PBE+U run on Ruddlesden-Popper BaLa2Fe2O7 finished: atomic volume = 13.7 Å³/atom
PBE+D3(BJ) run on W3MoSe8 [P-6m2], (0001)-plane biaxial strain: +0.5% finished: computed band-gap energy = 0.80 eV
Stillinger-Weber (force field) run on Cd4Hg2STe5 [P3m1], +1% [0001] uniaxial strain finished: atomic volume = 32.4 Å³/atom
PET-OMat-S (machine-learned potential) run on FeCoMnNi [Pmmm] finished: atomic volume = 10.8 Å³/atom
LDA run on Li3Cd [Fm-3m] finished: atomic volume = 16.4 Å³/atom
PBEsol run on AuPd4In3 [P-6m2], under 5 GPa finished: a-axis length = 2.928 Å, unit-cell parameter c = 18.66 Å, D_calc = 11.59 g cm⁻³, mean nearest-neighbour (NN) spacing = 2.754 Å, mean Pd-site bond distance (CN = 3) = 2.725 Å
PBEsol run on ZnSiN2 [R3m] finished: harmonic mean of the directional hole effective masses = 0.595 m0
MACE-MPA-0 (machine-learned potential) run on Zr2InN [P63/mmc] finished: heat of formation = -1.09 eV atom⁻¹
LDA run on GeScSb3Te7 [P3m1] (remark: doubtful: the gap is so narrow that the bands may be inverted) finished: electron effective mass = 0.17 m0
PET-OMat-S+D3(BJ) (machine-learned potential) run on beta-Sn3N4 [P63/m], -1% biaxial strain in the (11-20) plane finished: atomic volume = 16.6 Å³/atom
PBE run on FeSi-type RuSi finished: atomic volume = 13.3 Å³/atom
optB86b-vdW run on CoTi [Pm-3m] finished: computed band-gap energy = 0.00 eV [experimental value: band gap 0 eV (a metal, no gap)]
PBEsol run on Pr2CuO4 [I4/mmm], -3% uniaxial strain along [100] (remark: doubtful: the cells may be in different spin or electronic states, so their differences needn't come from the stated change) finished: near-Fermi-level density of states (DOS, window half-width ≈ 0.2 eV) = 1.744 states/eV per atom
PBE run on VFeNiB [I-4] finished: heat of formation = -0.28 eV atom⁻¹
PBE+D3(BJ) run on InTe [P-6m2] finished: atomic volume = 35.2 Å³/atom [experimental value: InTe (Fm-3m): volume 29.22 Å³/atom (diffraction)]
PBE run on MgCdSn2O6 [R3], (0001) biaxial strain, ε_∥ = +2%, ε_⊥ = 0 finished: harmonic mean of the directional hole effective masses = 2.489 m0, average in-plane stress (σ_xx + σ_yy)/2 (tensile > 0) = 6.859 GPa
MS2 run on Li2HfN2 [P-3m1] finished: atomic volume = 9.7 Å³/atom
PW91 run on ZnPbSn2O6 [Cm] finished: computed band-gap energy = 1.95 eV
r2SCAN run on YGaN2 [P4/mmm] (remark: doubtful) finished: near-Fermi-level density of states (DOS, window half-width ≈ 0.2 eV) = 0.094 states/eV per atom
PET-OMat-S (machine-learned potential) run on Ga3AlN4 [P3m1], -1% [0001] uniaxial strain finished: elastic strain energy = 1.283 meV per atom, tension-positive uniaxial stress = -3.487 GPa
GFN1-xTB (tight binding) run on SnSi5C6 [P3m1] finished: lowest zone-center optical phonon frequency (negative if imaginary) = 81.21 1/cm
MACE-MPA-0+D3(BJ) (machine-learned potential) run on In4P2AsSb [R3m] (remark: doubtful: the cell is unstable against strain in DFT) finished: C44 = 16.84 GPa, Poisson's ratio (Hill) = 0.346, Vickers hardness predicted by an empirical model = 3.007 GPa, isotropic aggregate V_P = 4.033 km s⁻¹, transverse elastic wave velocity in the polycrystal = 1.955 km s⁻¹, θ_D from the mean sound velocity = 213.9 K
LDA run on InGaN2 [P-4m2], +3% uniaxial strain along [001] finished: atomic volume = 13.2 Å³/atom
PET-OMat-S (machine-learned potential) run on TiNbAl2 [Pmmm] finished: atomic volume = 16.5 Å³/atom